Q: What does MACE-MPA-0 (machine-learned potential) give for Al1 In1 O3 (I4/mcm) (remark: without LO-TO splitting)?
A: The highest optical phonon frequency at Γ is 818 1/cm.

Q: What does r2SCAN give for rutile VO2 (P42/mnm) (on the lattice of TiO2)?
A: The magnetic moment is 0.33 μ_B/atom.

Q: What does PET-OMat-S (machine-learned potential) give for Co1 Pd1 (P-6m2) (-2.4% uniaxial strain along [11-20])?
A: The E_strained − E_unstrained is 5.417 meV atom⁻¹ and the uniaxial stress σ (positive in tension) is -5.460 GPa.

Q: What does PET-MAD-S 1.6 (machine-learned potential) give for As1 In3 P1 Sb1 (Imm2)?
A: The Voigt–Reuss–Hill shear modulus is 25.21 GPa, the polycrystalline Young's modulus (Hill) is 65.41 GPa, the ν_VRH is 0.297, the Vickers hardness (empirical model) is 3.806 GPa, the longitudinal wave speed c_L in a polycrystal is 4.037 km s⁻¹ and the transverse sound velocity v_t of the polycrystalline aggregate is 2.168 km s⁻¹.

Q: What does PBE give for ordered Sn0.5Si0.5O2 (F-43m) (at 5 GPa)?
A: The calculated smallest valence-to-conduction band gap at the same k-point is 3.229 eV.

Q: What does PBEsol give for 24R-SiC (R3m) (+1.5% biaxial strain in the (0001) plane)?
A: The strain along the (0001) plane normal is -0.306 %.

Q: What does PBEsol give for MgCdTe2 (P3m1)?
A: The density is 4.810 g/cm3, the mean distance to the closest neighbouring atom is 2.796 Å, the length of lattice vector a is 4.576 Å, the cell parameter along the c axis is 7.463 Å and the Te-site bond length averaged over the 4 nearest neighbours is 2.801 Å.

Task: estimate the r2SCAN result for Ba1 Fe4 Se6 Sr1 (Amm2) (spins ferromagnetic).
Answer: magnetic moment 1.21 μ_B/atom

Q: What does rigid-ion Morse (force field) give for Mg3 O7 Zr2 (Cmc21)?
A: The lowest zone-centre optic mode frequency (negative when imaginary) is -25.00 1/cm.

Task: estimate the r2SCAN result for Co (Fm-3m).
Answer: mean atomic volume 10.9 Å³/atom
Measurements on it find a volume of 11.17 Å³/atom (diffraction).

Task: estimate the PBEsol result for Hf1 Mo1 S4 (P-4m2).
Answer: mean atomic volume 18.2 Å³/atom

Task: estimate the PBE result for Bi1 Hg3 (Fm-3m) (remark: doubtful).
Answer: N(E) within ~0.2 eV of E_F 0.522 states/eV per atom